## Ba2PCl (space group R-3m), point defect Se_Cl, 1/7 substitution
DFT-PBEsol results
calculated largest gap near EF: 1.034 eV
calculated energy separation between the highest filled and lowest empty states: 0.000 eV

## tin(II) oxide (SnO) (space group Pmn2_1), at a (010) biaxial strain of -0.5%
PBE+D3(BJ) results
calculated largest gap near EF: 1.259 eV
calculated energy separation between the highest filled and lowest empty states: 1.259 eV
observed: unstrained SnO (P4/nmm): band gap 0.7 eV

## SnGeSeTe (space group R3m)
DFT-PBE results
calculated largest gap near EF: 0.219 eV
calculated energy separation between the highest filled and lowest empty states: 0.219 eV

## InAlO3 (space group R3c)
HSE06@PBE results
calculated largest gap near EF: 3.804 eV
calculated energy separation between the highest filled and lowest empty states: 3.804 eV

## sulvanite-type copper tantalum sulfide (space group P-43m), point defect Cl_S, doped with 12.5% chlorine
DFT-PBEsol results
remark: doubtful: the moment doesn't fit the electron count, so bands are partly filled on this k-mesh
calculated largest gap near EF: 1.224 eV
calculated energy separation between the highest filled and lowest empty states: 0.000 eV
observed: undoped Cu3TaS4 (P-43m): band gap 2.75 eV (powder, optical measurement)

## ordered WS1.5Se0.5 (space group P3m1), point defect Se_W^0 (next to 6 S), cell size N_atoms = 24
HSE06@PBE results
calculated largest gap near EF: 0.590 eV

## scandium zinc indium oxide ScZnInO4 (space group R3m), point defect In_Sc^0, 28-atom simulation cell, +3% equibiaxial strain parallel to (0001)
DFT-PBEsol results
calculated largest gap near EF: 1.458 eV
calculated energy separation between the highest filled and lowest empty states: 1.458 eV

## monoclinic hafnium(IV) oxide (space group P2_1/c), point defect V_O^0 (4-fold site), cell size N_atoms = 24
rVV10 results
calculated largest gap near EF: 2.071 eV
calculated energy separation between the highest filled and lowest empty states: 1.395 eV
observed: undoped HfO2 (monoclinic, P21/c): band gap 5.7 eV

## ordered Sb2S0.5Se0.5Te2 (space group P1), point defect Se_i^0, cell size N_atoms = 30
HSE06@PBE results
remark: doubtful: the k-points may have missed a band edge, or a crossing of bands
calculated largest gap near EF: 0.539 eV
calculated energy separation between the highest filled and lowest empty states: 0.539 eV

## GeSi2N4 (space group Imma), point defect V_Si^0 (6-fold site), cell size N_atoms = 28
DFT-PBE results
remark: doubtful
calculated largest gap near EF: 1.098 eV

## ordered InP0.2As0.8 (space group Cm), point defect V_As^0 (site 3 of 4), cell size N_atoms = 30
DFT-HSE06 results
calculated largest gap near EF: 0.309 eV
calculated energy separation between the highest filled and lowest empty states: 0.000 eV
cell spin magnetic moment: 0.998 μB
largest single-site spin moment (m_max): 0.111 μB

## wurtzite aluminium arsenide
DFT-HSE06 results
calculated largest gap near EF: 2.466 eV
calculated energy separation between the highest filled and lowest empty states: 2.466 eV
observed: AlAs (phase not stated): band gap 2.2 eV (at 0 or 4 K)

## cesium lanthanum sulfide CsLaS2 (space group R-3m), point defect Hf_La, 1/7 substitution
DFT-HSE06 results
calculated largest gap near EF: 2.820 eV
calculated energy separation between the highest filled and lowest empty states: 0.000 eV
cell spin magnetic moment: 1 μB
largest single-site spin moment (m_max): 0.313 μB

## chalcopyrite lithium indium ditelluride, point defect Li_In^0, cell size N_atoms = 32
DFT-r2SCAN results
remark: doubtful: the moment doesn't fit the electron count, so bands are partly filled on this k-mesh
calculated largest gap near EF: 1.874 eV
calculated energy separation between the highest filled and lowest empty states: 0.000 eV
observed: undoped LiInTe2 (chalcopyrite, I-42d): band gap 1.46 eV

## magnesium cadmium zinc oxide MgCdZnO3 (space group Cm), point defect Zn_i^0, cell size N_atoms = 36
DFT-HSE06 results
calculated largest gap near EF: 1.857 eV
calculated energy separation between the highest filled and lowest empty states: 0.000 eV

## RuGeS (space group Pmn2_1), point defect V_Ge^0, cell size N_atoms = 24
MS2 results
calculated largest gap near EF: 0.309 eV
calculated energy separation between the highest filled and lowest empty states: 0.057 eV